At the r2SCAN level, Cd2ZnS3 (space group Cmc2_1) (temperature: 300) shows a lattice thermal conductivity along c at 300 K by the Boltzmann equation in r2SCAN of 9.45 W/(m K).
According to r2SCAN+rVV10, LaRhTeO6 (space group P312) (temperature: 300) has a lattice thermal conductivity along c at 300 K by the Boltzmann equation in r2SCAN of 7.01 W/(m K).
At the r2SCAN level, magnesium metaborate (MgB2O4) (space group P2_1/c) (temperature: 300) shows a lattice thermal conductivity along c at 300 K by the Boltzmann equation in r2SCAN of 3.80 W/(m K).
At the r2SCAN level, InNb3O9 (space group Cc) (temperature: 300) shows a lattice thermal conductivity along c at 300 K by the Boltzmann equation in r2SCAN of 4.64 W/(m K).
At the r2SCAN level, Sc2GeTe4 (space group C2/m) (temperature: 300) shows a lattice thermal conductivity along c at 300 K by the Boltzmann equation in r2SCAN of 0.90 W/(m K).
According to r2SCAN+rVV10, Zn2SiSe4 (space group I-4) (temperature: 300) has a lattice thermal conductivity along c at 300 K by the Boltzmann equation in r2SCAN of 6.31 W/(m K).
According to r2SCAN, Ga5As3Te3 (space group Cm) (temperature: 300) has a lattice thermal conductivity along c at 300 K by the Boltzmann equation in r2SCAN of 8.55 W/(m K).
According to r2SCAN+rVV10, ordered Mg0.5Hg0.5Te (space group I-42d) (temperature: 300) has a lattice thermal conductivity along c at 300 K by the Boltzmann equation in r2SCAN of 0.71 W/(m K).
According to r2SCAN, MgZn2Se3 (space group Cmc2_1) (temperature: 300) has a lattice thermal conductivity along c at 300 K by the Boltzmann equation in r2SCAN of 12.73 W/(m K). Experimentally, MgZn2Se3 (alloy, P63mc) has a thermal conductivity of 2.287 W/(m K) (295 K, photopyroelectric calorimetry).
At the r2SCAN level, ordered ZnSe0.2S0.8 (space group I-4) (temperature: 300) shows a lattice thermal conductivity along c at 300 K by the Boltzmann equation in r2SCAN of 21.85 W/(m K).
According to r2SCAN, strontium lutetium oxide (SrLu2O4) (space group Pnma) (temperature: 300) has a lattice thermal conductivity along c at 300 K by the Boltzmann equation in r2SCAN of 3.86 W/(m K).
According to r2SCAN, AgMg2InS4 (space group Pmn2_1) (temperature: 300) has a lattice thermal conductivity along c at 300 K by the Boltzmann equation in r2SCAN of 2.56 W/(m K).